Computed values

We ran the RPA on the bulk modulus (on r2SCAN's orbitals) on BaPt$_{5}$Ge$_{2}$ (Immm, orthorhombic) and found that its bulk modulus by the RPA is 149 GPa.
We ran the RPA on the bulk modulus (on r2SCAN's orbitals) on Ca2Ga2O5 (Ima2) and found that its bulk modulus by the RPA is 147 GPa.
Experiment gives InSb (F-43m) a bulk modulus of 47 GPa (zincblende). When zinc-blende indium monoantimonide is calculated with the RPA on the bulk modulus (on r2SCAN's orbitals), the bulk modulus by the RPA is 48 GPa.
We ran the RPA on the bulk modulus (on r2SCAN's orbitals) on Ba$_{2}$ZnMoO$_{6}$ (Fm$\bar{3}$m, cubic) and found that its bulk modulus by the RPA is 143 GPa.
When MgTiN$_{2}$ (R$\bar{3}$m, rhombohedral) is calculated with the RPA on the bulk modulus (on r2SCAN's orbitals), the bulk modulus by the RPA is 208.2 GPa.
We ran the RPA on the bulk modulus (on r2SCAN's orbitals) on C49 zirconium disilicide and found that its bulk modulus by the RPA is 131.6 GPa.
We ran the RPA on the bulk modulus (on r2SCAN's orbitals) on delafossite AgAlO2 (R-3m) and found that its bulk modulus by the RPA is 171 GPa.
When cubic sodium wolframate is calculated with the RPA on the bulk modulus (on PBEsol's orbitals), the bulk modulus by the RPA is 59 GPa.
We ran the RPA on the bulk modulus (on r2SCAN's orbitals) on BaNiZn2 (Cmcm) and found that its bulk modulus by the RPA is 46.8 GPa.
When HfN (Fm-3m) is measured, the bulk modulus is 260 GPa. We ran the RPA on the bulk modulus (on r2SCAN's orbitals) on rock-salt HfN (Fm-3m) and found that its bulk modulus by the RPA is 292 GPa.
We ran the RPA on the bulk modulus (on r2SCAN's orbitals) on CdInAlTe$_{4}$ (I$\bar{4}$, tetragonal) and found that its bulk modulus by the RPA is 32 GPa.
We ran the RPA on the bulk modulus (on r2SCAN's orbitals) on NiRu3Ga4 (Pmmm) and found that its bulk modulus by the RPA is 198 GPa.
We ran the RPA on the bulk modulus (on r2SCAN's orbitals) on ZnAlSbTe (R3m) and found that its bulk modulus by the RPA is 55.4 GPa.
We ran the RPA on the bulk modulus (on r2SCAN's orbitals) on CdSO4 (cadmium(II) sulfate) (F-43m, cubic) and found that its bulk modulus by the RPA is 61.9 GPa.
We ran the RPA on the bulk modulus (on r2SCAN's orbitals) on Tb$_{4}$ZnSi$_{3}$ (Pmm2, orthorhombic) and found that its bulk modulus by the RPA is 88 GPa.
We ran the RPA on the bulk modulus (on r2SCAN's orbitals) on HfZnGe$_{2}$ (P4/nmm, tetragonal) and found that its bulk modulus by the RPA is 113.9 GPa.
We ran the RPA on the bulk modulus (on r2SCAN's orbitals) on Ca$_{2}$InN (Cmcm, orthorhombic) and found that its bulk modulus by the RPA is 47 GPa.
When MgIn2Te2Se2 (C2) is calculated with the RPA on the bulk modulus (on r2SCAN's orbitals), the bulk modulus by the RPA is 30 GPa.
We ran the RPA on the bulk modulus (on r2SCAN's orbitals) on HgSO$_{4}$ (mercury(II) sulfate) (F$\bar{4}$3m, cubic) and found that its bulk modulus by the RPA is 62 GPa.
When ThWB$_{4}$ (Cmmm, orthorhombic) is calculated with the RPA on the bulk modulus (on r2SCAN's orbitals), the bulk modulus by the RPA is 246 GPa.
When La$_{2}$NF (R$\bar{3}$m, rhombohedral) is calculated with the RPA on the bulk modulus (on r2SCAN's orbitals), the bulk modulus by the RPA is 90.8 GPa.
We ran the RPA on the bulk modulus (on r2SCAN's orbitals) on cubic antiperovskite Mg$_{3}$SbN and found that its bulk modulus by the RPA is 87.5 GPa.
When LaRuSi$_{2}$ (P2$_{1}$/m, monoclinic) is calculated with the RPA on the bulk modulus (on r2SCAN's orbitals), the bulk modulus by the RPA is 128.5 GPa.
When ordered In$_{0.5}$Ga$_{1.5}$O$_{3}$ (P$\bar{1}$, triclinic) is calculated with the RPA on the bulk modulus (on r2SCAN's orbitals), the bulk modulus by the RPA is 164.2 GPa.
We ran the RPA on the bulk modulus (on r2SCAN's orbitals) on TaPt$_{8}$ (I4/mmm, tetragonal) and found that its bulk modulus by the RPA is 281 GPa.
We ran the RPA on the bulk modulus (on r2SCAN's orbitals) on stannite CuZn$_{2}$GaSe$_{4}$ and found that its bulk modulus by the RPA is 71.9 GPa.
We ran the RPA on the bulk modulus (on r2SCAN's orbitals) on Ba2(O2)F2 (C2/m) and found that its bulk modulus by the RPA is 69 GPa.
We ran the RPA on the bulk modulus (on r2SCAN's orbitals) on TaMoN (P4/nmm) and found that its bulk modulus by the RPA is 337 GPa.
We ran the RPA on the bulk modulus (on r2SCAN's orbitals) on Sc$_{2}$NiSi (Amm2, orthorhombic) and found that its bulk modulus by the RPA is 101.3 GPa.
When Sc$_{5}$AsSe$_{4}$ (Immm, orthorhombic) is calculated with the RPA on the bulk modulus (on r2SCAN's orbitals), the bulk modulus by the RPA is 87.6 GPa.
We ran the RPA on the bulk modulus (on r2SCAN's orbitals) on La$_{2}$Ni$_{4}$AlSi$_{3}$ (P4mm, tetragonal) and found that its bulk modulus by the RPA is 116 GPa.
When B20 RuGe is calculated with the RPA on the bulk modulus (on r2SCAN's orbitals), the bulk modulus by the RPA is 191 GPa.